Simulation summary

We ran LAK on dinickel silicide (space group No. 225) (lattice fixed to that of Ir$_{2}$Si) and found that its net moment is 0.14 μB/atom.

When WMo2Ni (space group I4/mmm) is calculated with r2SCAN meta-GGA (remark: without LO-TO splitting), the top optical phonon is 224 cm-1.

We ran DFT (PBEsol) on Hf$_{2}$In$_{2}$N (space group No. 166) (pressure: 8 GPa) and found that its density of states within about 0.2 eV of the Fermi level is 0.363 states/eV per atom.

When AgNaSn2Cl6 (space group R3) is calculated with SG4 (remark: doubtful: it includes the strain energy of another functional's geometry), the energy of formation is -0.99 eV/atom.

When MgPbTi$_{2}$O$_{6}$ (space group No. 25) is calculated with DD-RSH-CAM, the computed band gap is 5.22 eV.

We ran DFT-LDA on cinnabar (HgS) (space group P3221) and found that its volume is 22.0 Å³/atom. As measured, it has a volume of 23.55 Å³/atom (diffraction).

When Zr$_{2}$MoMg (space group No. 123) is calculated with SevenNet-l3i5 (machine-learned potential) (remark: doubtful: it relaxed to a cell whose proportions differ from the given one's by over 8%; without LO-TO splitting), the top optical phonon is 216 cm-1.

We ran r2SCAN meta-GGA on BaSbO$_{3}$ (space group No. 148) and found that its hole mass (harmonic mean over directions) is 0.629 m_e.

We ran DFT (PBEsol) on Cu$_{2}$SiSe$_{2}$Te (space group No. 44) and found that its lowest optical phonon at the zone centre (negative if imaginary) is 52.47 cm⁻¹.

When ordered Sn$_{0.3}$Ge$_{0.7}$ (space group No. 160) is calculated with HSE06 hybrid DFT, the energy of formation is 0.09 eV/atom.

We ran PBEsol+D3(BJ) on Na$_{2}$Al$_{2}$S$_{3}$Te (space group No. 5) (remark: doubtful: it includes the strain energy of another functional's geometry) and found that its energy of formation is -1.10 eV/atom.

When YMoGe (space group No. 129) is calculated with HSE06 hybrid DFT, the density of states within about 0.2 eV of the Fermi level is 0.437 states/eV per atom, the spin polarisation near the Fermi level is -43.77 % and the largest spin moment on one atom is 0.197 μB.

When Li$_{2}$BiIO$_{6}$ (space group No. 225) is calculated with DFT (PBEsol), the mean electron mass is 0.28 m_e.

When AlB2-type zirconium boride (uniaxial strain ε = -1.6% along [1-100]) is calculated with SevenNet-l3i5 (machine-learned potential), the volume is 10.3 Å³/atom. In the lab, unstrained ZrB2 (P6/mmm) shows a volume of 10.18 Å³/atom (diffraction).

When SnCl$_{3}$Br (space group No. 31) (pressure: 3 GPa) is calculated with r²SCAN+D3(BJ), the lowest optical phonon at the zone centre (negative if imaginary) is 42.97 cm⁻¹.

We ran DFT (PBEsol) on Hf$_{3}$ZrCN$_{3}$ (space group No. 107) and found that its density of states within about 0.2 eV of the Fermi level is 0.266 states/eV per atom, its shear modulus (Hill average) is 181.2 GPa, its Young's modulus (Hill average) is 444.6 GPa, its elastic constant C11 is 603.5 GPa, its elastic constant C12 is 110.9 GPa and its elastic constant C13 is 107.5 GPa.